| formula | symmetry | case | experiment | theory | remark | result |
|---|---|---|---|---|---|---|
| Al2Fe8Si | C2/m | - | - | r2SCAN | doubtful: it includes the strain energy of another functional's geometry | E_f -0.1 eV per atom |
| In3Pt2RhMg3(10-10) surface | P-62m | 13.3 Å film | - | PBEsol | - | surface energy σ 1.2 J/m² |
| VKCl6(110) surface | F-43m | 6.8 Å film | - | r2SCAN | - | surface energy σ 0.1 J/m² |
| Fe(111) surface | Fm-3m | 7.9 Å film | bulk Fe (phase not stated): band gap 0 eV (a metal, no gap) | HSE06 | - | calculated band-gap energy 0.0 eV |
| Sn3Au3CuIn2 | P3m1 | Zn dopant on an In site (4-fold site), 1 in 8 | - | PBEsol | - | electronic DOS in a window of about ±0.4 eV centered on the Fermi energy 0.350 states/eV per atom |
| RuY6I10 | P-1 | neutral I interstitial, 34-atom cell | - | CAM-B3LYP | doubtful | calculated largest gap near EF 3.196 eV; calculated energy of the lowest unoccupied state relative to the highest occupied state 3.196 eV |
| SnRuCa(100) surface | P4/nmm | 11.3 Å film | - | HSE06 | - | electron work function 3.5 eV |
| Zn3CdCsAs3 | Pmm2 | Ga dopant on a Zn site (site 2 of 3), 1 in 12 | - | PBEsol | doubtful | substitutional energy 0.2 eV |
| InBi3S6(010) surface | P21/m | 8.0 Å film | - | HSEsol | - | electron affinity 4.1 eV |
| BZrN2Cl | I-4m2 | O dopant on a N site, 1 in 10 | - | PBEsol | - | calculated largest gap near EF 2.619 eV; calculated energy of the lowest unoccupied state relative to the highest occupied state 0.000 eV |
| BiZn3I3 | Pm | - | - | PBEsol | - | E_f -0.4 eV per atom |
| Nb2BaO6 | Pbam | Pb dopant on a Nb site, 25% Pb | undoped Nb2BaO6 (C2221): band gap 3.84 eV (powder, diffuse reflectance) | HSE06 | doubtful: the cells may be in different spin or electronic states, so their differences needn't come from the stated change | calculated largest gap near EF 2.118 eV; calculated energy of the lowest unoccupied state relative to the highest occupied state 2.118 eV |
| InIr4Sr2Ge3 | C222 | As dopant on a Ge site (4-fold site), 1 in 9 | - | PBEsol | - | substitutional energy 0.2 eV |
| W3TaSe5Te3 | P3m1 | neutral Se vacancy (site 2 of 5), 48-atom cell | - | HSE06 | doubtful: the cells may differ in a second way, such as a distortion that only some of them made, so their differences needn't come from the stated change | electronic DOS in a window of about ±0.4 eV centered on the Fermi energy 0.165 states/eV per atom |
| Pt5PdGe3 | Amm2 | - | - | r2SCAN | - | electronic DOS in a window of about ±0.4 eV centered on the Fermi energy 0.223 states/eV per atom; modulus of rigidity (Hill average) 39.84 GPa; modulus of elasticity (Hill average) 111.9 GPa; isotropic Poisson ratio (VRH) 0.404; longitudinal sound speed in the polycrystalline material 3.988 km/s; vt (polycrystal) 1.601 km/s |
| Sn2Ag2La | P4/nmm | - | - | PBEsol | - | E_f -0.5 eV per atom |
| Al3Cu2RhZr3 | P31m | neutral B interstitial defect, 27-atom cell | - | r2SCAN | - | largest displacement magnitude among host-lattice atoms 0.273 Å |
| Mg3Cd3Zn2O8 | Amm2 | - | - | LC-ωPBE | - | calculated largest gap near EF 7.258 eV; calculated energy of the lowest unoccupied state relative to the highest occupied state 7.258 eV |
| NbTaNa2Se3Te | Cm | - | - | PBEsol | - | ρ_calc 6.759 g/cm^3; mean NN distance 2.702 Å; a 31.20 Å; unit-cell parameter b 3.563 Å; c lattice constant 6.171 Å; interaxial angle β in the conventional cell 101.4 deg |
| VO(100) surface | P4/nmm | 7.0 Å film | - | PBEsol | - | surface energy σ 1.1 J/m² |
| V5Nb | P-3m1 | - | - | PET-OMat-S (machine-learned potential) | - | bulk modulus B0 162 GPa |
| Li2S(11-20) surface | P63/mmc | 3.9 Å film | - | r2SCAN | doubtful | calculated smallest valence-to-conduction band gap at the same k-point 3.513 eV |
| Pd3In | P63/mmc | neutral Pd vacancy, 24-atom cell | - | rVV10 | - | electronic DOS in a window of about ±0.4 eV centered on the Fermi energy 0.733 states/eV per atom |
| corundum-type Ti2O3 | R-3c | Al dopant on a Ti site, 1 in 16 | - | r2SCAN | - | electronic DOS in a window of about ±0.4 eV centered on the Fermi energy 0.452 states/eV per atom |